Calculated properties

Calculations on NaAgClBr [R3m, No. 160] ((0001) biaxial strain, ε = +1.5%) with HSE06@PBE yield a calculated electronic band gap of 3.59 eV.
With PBE, we obtain for CsPbClI2 [Pmmm, No. 47] a bulk modulus of 15 GPa.
Calculations on ordered Sn0.25Si0.25Ge0.5 [Pm, No. 6] (under uniaxial strain of -1% in the [001] direction) with PBEsol yield a volume of 24.5 Å³ per atom.
With PBEsol, we obtain for CoPt2Ni [Cmmm] a lattice parameter a of 5.346 Å, a unit cell dimension b of 7.219 Å, a c lattice constant of 2.671 Å, a density ρ of 16.36 g/cm^3, an average nearest-neighbor distance of 2.613 Å and a d_min(Pt–first shell) of 2.613 Å.
With PBEsol, we obtain for Cu3Au3Sn2 [P-6m2, No. 187] ((10-10) biaxial strain, ε = -0.8%) (remark: doubtful) a d_min(Au–first shell) of 2.700 Å.
Calculations on YGaAl4N6 [Cm, No. 8] ((001) biaxial strain, ε = +1%) with PET-OMat-S (machine-learned potential) yield an elastic strain energy of 2.305 meV atom⁻¹ and a mean in-plane normal stress in the tension-positive convention of 3.127 GPa.
With PBEsol, we obtain for SbTlSe2 [R-3m, No. 166] an enthalpy of formation of -0.34 eV per atom.
With MS2, we obtain for NbMo [Pm-3m, No. 221] a volume of 16.5 Å³ per atom.
With PBE, we obtain for FeNiSbCl [P3m1, No. 156] (remark: doubtful: it includes the strain energy of another functional's geometry) an enthalpy of formation of 0.17 eV per atom.
With MACE-MPA-0 (machine-learned potential), we obtain for NiBi2SnO6 [R3, No. 146] (remark: without LO-TO splitting) an ω_max(Γ) of 601 1/cm.
With HSE06@PBE, we obtain for α-silicon nitride a calculated electronic band gap of 6.10 eV. In the lab, it shows an optical gap of 5.6 eV (powder, diffuse reflectance edge).
Calculations on ordered InGa0.5Al0.5Se3 [R3, No. 146] (under uniaxial strain of -1.5% in the [11-20] direction) with PBEsol+D3(BJ) (remark: doubtful: the k-mesh, or the interpolation on it, may be too coarse) yield a density of states N(E) averaged over approximately E_F ± 0.2 eV of 0.017 states/eV per atom.